- W24N47H [C2]: r2SCANh calculated VBM–CBM gap 0.67 eV
- Y2Te5O13 [P-1]: HSE06 hybrid DFT calculated minimum direct energy gap 4.29 eV
- RuTeSe [P2_13]: r2SCAN+rVV10 G 93 GPa, modulus of elasticity in tension 227 GPa
- Ba22Rb2Si8O39 [P4/m]: HSE06 hybrid DFT calculated VBM–CBM gap 3.53 eV
- Zr3Ba4O8Se2 [I4/mmm]: r2SCAN meta-GGA net spin moment 0.00 Bohr magnetons per atom
- W7SbO24 [P-1]: r2SCAN+U volumetric mass density 6.91 g cm⁻³, E_hull (compound itself excluded from the hull) 41 meV/atom, DOS at EF 0.29 per eV per atom
- Ti8TaW11N20 [Pm]: r2SCAN meta-GGA average volume per atom 9.9 A^3/atom
- Rh2NiScB [P4/mmm], (212) surface, no spin: r2SCAN meta-GGA E_surf 2.42 J m⁻²
- GaGe2P [R3m]: HSE06 hybrid DFT calculated minimum direct energy gap 1.32 eV, calculated band gap including spin-orbit coupling 1.07 eV, volumetric mass density 4.70 g cm⁻³, E_hull (compound itself excluded from the hull) 50 meV/atom
- ThB2O5 [P321]: PBE0 average volume per atom 9.0 A^3/atom [experiment: ThB2O5 (C2/c): volume 12.59 Å³/atom (diffraction)]
- TiWO2(PO4)2 [P21]: r2SCANh average volume per atom 13.4 A^3/atom
- Mo2VTaB4 [Pm]: r2SCAN meta-GGA volumetric mass density 9.48 g cm⁻³, E_hull (compound itself excluded from the hull) 14 meV/atom, energy of cohesion 6.79 eV per atom, DOS at EF 0.40 per eV per atom
- Al2SnO5 [Cmcm]: r2SCAN meta-GGA average volume per atom 10.9 A^3/atom
- Nb4W2NiTl2 [I4/mmm]: r2SCAN meta-GGA average volume per atom 18.7 A^3/atom
- HgLiI3 [P1]: r2SCAN+rVV10 net spin moment 0.00 Bohr magnetons per atom
- Cr7Al7TlGeSb8O48 [C2]: r2SCAN+U G 111 GPa, modulus of elasticity in tension 287 GPa
- Mg3BN3 (magnesium boron nitride) [P4/mmm]: r2SCAN meta-GGA volumetric mass density 2.80 g cm⁻³, E_hull (compound itself excluded from the hull) 65 meV/atom, energy of cohesion 4.66 eV per atom [experiment: Mg3BN3 (hexagonal, Mg3BN3(I), low-pressure phase, P63/mmc): density 2.39 g/cm³]
- Ga24In8IrP31 [R3m]: r2SCANh calculated band gap including spin-orbit coupling 1.78 eV, volumetric mass density 4.52 g cm⁻³, E_hull (compound itself excluded from the hull) 71 meV/atom
- Ra2Ba2O7 [Pmma]: r2SCAN+rVV10 bulk modulus B 64 GPa
- monoclinic wolframite-type copper(II) tungstate: r2SCAN+U bulk modulus B 151 GPa [experiment: CuWO4 (P-1): bulk modulus 139 GPa]
- WMgPbCaO6 [P2_1]: r2SCAN+rVV10 G 73 GPa, modulus of elasticity in tension 189 GPa
- SiS2 (silicon disulfide) [P2_1/c]: r2SCAN+rVV10 net spin moment 0.00 Bohr magnetons per atom
- Al9InMg5Te20 [I-4]: HSE06 hybrid DFT calculated band gap including spin-orbit coupling 2.43 eV
- TaZr2HfRbN5 [R3m]: r2SCAN meta-GGA volumetric mass density 8.83 g cm⁻³, energy of cohesion 6.56 eV per atom, DOS at EF 0.291 per eV per atom
- Sr17O18 [P-6m2]: r2SCAN meta-GGA average volume per atom 18.1 A^3/atom
- MgY2NSe2F [P-1]: r2SCAN meta-GGA volumetric mass density 4.93 g cm⁻³, E_hull (compound itself excluded from the hull) 27 meV/atom, energy of cohesion 5.32 eV per atom
- Cr3Al2N6 [P6_322]: HSE06 hybrid DFT calculated minimum direct energy gap 0.34 eV
- ZnSnN2 [P-4m2], (112) surface: r2SCAN meta-GGA E_surf 1.69 J m⁻²
- SnSb3S3Br5 [P1], (10-1) surface: r2SCAN+rVV10 E_surf 0.19 J m⁻²
- Sn2AgTe3 [P4/mmm]: r2SCAN meta-GGA bulk modulus B 48 GPa
- Ac6Si2O3N6 [P-1]: r2SCAN+rVV10 net spin moment 0.00 Bohr magnetons per atom
- Mn2O3(SeO4) [P-3]: r2SCAN+U+rVV10 (remark: the magnetic order is undecided) highest magnetic moment on any atom 2.52 Bohr magnetons, magnetisation μ0M 0.58 T, energetic preference for ferromagnetism over the lowest-lying alternative ordering 0.0 meV per magnetic atom